First-principles data

At the r2SCAN meta-GGA level, Si$_{11}$C (P-4m2) shows a lattice constant a of 3.721 Å and a lattice constant c of 15.87 Å.

At the r2SCAN meta-GGA level, Al$_{9}$Mn$_{3}$Si (P6$_{3}$/mmc) shows a lattice constant a of 7.459 Å and a lattice constant c of 7.694 Å. As measured, it has a = 7.5, c = 7.772 Å (β, hexagonal).

According to r2SCAN meta-GGA, ordered BaSe$_{0.25}$Te$_{0.75}$ (Pmmm) has a lattice constant a of 4.913 Å, a lattice constant b of 6.975 Å and a lattice constant c of 9.858 Å.

According to r2SCAN meta-GGA, Ba substituting for La in Mg10LaPd2 (Fmmm) (1 in 4) has a lattice constant a of 5.741 Å, a lattice constant b of 13.72 Å, a lattice constant c of 14.63 Å, a mean distance from the doped site to its 20 nearest neighbours of 3.723 Å and a change in volume per atom of 1.160 %.

According to r2SCAN meta-GGA, Rh$_{2}$YAs$_{2}$ (P4/nmm) has a lattice constant a of 4.212 Å, a lattice constant c of 9.934 Å, a density of 8.379 g/cm³, a mean distance to the nearest neighbour of 2.579 Å and a shortest distance between two atoms of 2.381 Å.

According to GGA-PBEsol, a substitutional Cu impurity at the Ni site (site 2 of 4) in Ni$_{4}$PdPt$_{3}$ (P4mm) (25% Cu) has a lattice constant a of 2.700 Å, a lattice constant c of 14.14 Å, a mean distance from the doped site to its 12 nearest neighbours of 2.660 Å and a change in volume per atom of 0.857 %.

According to GGA-PBEsol, SnCr$_{4}$Se$_{8}$ (F-43m) has a lattice constant a of 10.52 Å.

According to r2SCAN meta-GGA, a substitutional Ca impurity at the Cu site in ZnCu$_{2}$I$_{4}$ (I-42m) (1 in 10) has a lattice constant a of 6.110 Å, a lattice constant c of 12.23 Å, a mean distance from the doped site to its 4 nearest neighbours of 2.992 Å and a change in volume per atom of 3.929 %.

At the r2SCAN meta-GGA level, a substitutional Pt impurity at the W site in h-tungstia (P6/mmm) (11.1% Pt) shows a lattice constant a of 7.384 Å, a lattice constant c of 3.793 Å, a mean distance from the doped site to its 6 nearest neighbours of 1.917 Å and a change in volume per atom of -0.084 %.

According to r2SCAN meta-GGA, V$_{4}$C$_{3}$ (Cmmm) has a lattice constant a of 5.758 Å, a lattice constant b of 8.237 Å and a lattice constant c of 2.911 Å.

At the r²SCAN+D3(BJ) level, V$_{2}$W$_{2}$S$_{7}$Se (Cm) shows a lattice constant a of 25.20 Å, a lattice constant b of 3.187 Å and a lattice constant c of 5.516 Å.

According to r2SCAN meta-GGA, a substitutional Al impurity at the Ge site in Ni$_{3}$CoGeSi$_{3}$ (R3) (1 in 4) has a lattice constant a of 6.307 Å, a lattice constant c of 7.822 Å, a mean distance from the doped site to its 13 nearest neighbours of 2.574 Å and a change in volume per atom of -0.488 %.

At the r2SCAN meta-GGA level, AlGaNbTi (Pmmm) shows a lattice constant a of 3.907 Å, a lattice constant b of 4.009 Å and a lattice constant c of 4.086 Å.

According to r2SCAN meta-GGA, a substitutional In impurity at the Al site in AlPt$_{5}$Mg$_{4}$ (P4/mmm) (1 in 4) has a lattice constant a of 2.966 Å, a lattice constant c of 17.56 Å, a mean distance from the doped site to its 12 nearest neighbours of 2.795 Å and a change in volume per atom of 1.201 %.

According to r2SCAN meta-GGA, Al$_{3}$Ga$_{2}$PtSc$_{3}$ (P-62m) has a lattice constant a of 6.677 Å and a lattice constant c of 4.110 Å.

At the r2SCAN meta-GGA level, a substitutional Ga impurity at the Ge site in Al$_{3}$Au$_{4}$Sr$_{2}$Ge (P-4m2) (1 in 4) shows a lattice constant a of 4.499 Å, a lattice constant c of 10.49 Å, a mean distance from the doped site to its 4 nearest neighbours of 2.636 Å and a change in volume per atom of -0.206 %.

At the r²SCAN+rVV10 level, a substitutional Ag impurity at the Sn site in orthorhombic stannous selenide (Pnma) (1 in 16) shows a lattice constant a of 11.48 Å, a lattice constant b of 4.083 Å, a lattice constant c of 4.597 Å, a mean distance from the doped site to its 3 nearest neighbours of 2.612 Å and a change in volume per atom of -0.790 %.

According to r2SCAN meta-GGA, Ni$_{2}$PdTiGe$_{2}$ (P4mm) has a lattice constant a of 3.662 Å and a lattice constant c of 6.211 Å.

At the r2SCAN meta-GGA level, Zr5C2N3 (I4/mmm) shows a lattice constant a of 3.279 Å and a lattice constant c of 23.21 Å.

According to r²SCAN+D3(BJ), GaAuTe$_{2}$ (P1) has a lattice constant a of 4.337 Å, a lattice constant b of 7.527 Å and a lattice constant c of 8.188 Å.

At the r2SCAN meta-GGA level, Bi substituting for Sb (4-fold site) in BaPd2Sb2 (P4/nmm) (1 in 12) shows a lattice constant a of 4.781 Å, a lattice constant c of 10.80 Å, a mean distance from the doped site to its 4 nearest neighbours of 2.825 Å and a change in volume per atom of 0.616 %.

According to r2SCAN meta-GGA, Sc$_{6}$SeS$_{5}$ (C2/m) has a lattice constant a of 6.430 Å, a lattice constant b of 11.15 Å and a lattice constant c of 6.439 Å.

At the HSE06 hybrid DFT level, strontium dialuminate (C2/c) shows a lattice constant a of 13.08 Å, a lattice constant b of 9.032 Å and a lattice constant c of 5.547 Å. When it is measured, a = 13.039, b = 9.011, c = 5.536 Å (crystal structure refinement, on the paper's own axes).

At the r2SCAN meta-GGA level, Ir$_{4}$Ta$_{3}$ZrSi$_{4}$ (Pm) shows a lattice constant a of 6.437 Å, a lattice constant b of 3.824 Å and a lattice constant c of 7.304 Å.

At the r2SCAN meta-GGA level, Zn3S2Te (P63mc) shows a lattice constant a of 3.984 Å and a lattice constant c of 19.57 Å.

According to r2SCAN meta-GGA, a substitutional Au impurity at the Ti site in L12 Pt$_{3}$Ti (25% Au) has a lattice constant a of 3.935 Å, a mean distance from the doped site to its 12 nearest neighbours of 2.833 Å and a change in volume per atom of 1.089 %.

According to r2SCAN meta-GGA, Cu substituting for Zn (site 6 of 6) in CdZn3S2Te2 (Cm) (1 in 12) has a lattice constant a of 28.46 Å, a lattice constant b of 4.051 Å, a lattice constant c of 7.191 Å, a mean distance from the doped site to its 4 nearest neighbours of 2.476 Å and a change in volume per atom of -1.292 %.

At the r2SCAN meta-GGA level, Cu$_{3}$Au$_{2}$ (R-3m) shows a lattice constant a of 4.887 Å, a lattice constant c of 10.79 Å, a density of 13.05 g/cm³, a mean distance to the nearest neighbour of 2.521 Å and a shortest distance between two atoms of 2.443 Å.

At the r2SCAN meta-GGA level, Ga$_{2}$In$_{4}$P$_{5}$As (Pm) shows a lattice constant a of 5.795 Å, a lattice constant b of 4.082 Å and a lattice constant c of 12.29 Å.

According to r2SCAN meta-GGA, La2Ru2GeSi (P4mm) has a lattice constant a of 4.290 Å and a lattice constant c of 7.134 Å.

According to r2SCAN meta-GGA, dicopper tin trisulfide (Cmc2$_{1}$) has a lattice constant a of 11.43 Å, a lattice constant b of 6.618 Å, a lattice constant c of 6.337 Å, a density of 4.737 g/cm³, a mean distance to the nearest neighbour of 2.314 Å and a shortest distance between two atoms of 2.291 Å. As measured, it has a = 11.457, b = 6.627, c = 6.322 Å (laboratory powder XRD, on the paper's own axes). As measured, Cu2SnS3 (cubic, F-43m) has a density of 4.69 g/cm³ (X-ray density).

According to r2SCAN meta-GGA, a substitutional Ba impurity at the Cs site (site 2 of 2) in FeCsF$_{4}$ (P4/nmm) (1 in 4) (remark: not the ground state) has a lattice constant a of 7.817 Å, a lattice constant c of 6.196 Å, a mean distance from the doped site to its 12 nearest neighbours of 2.963 Å and a change in volume per atom of -4.281 %.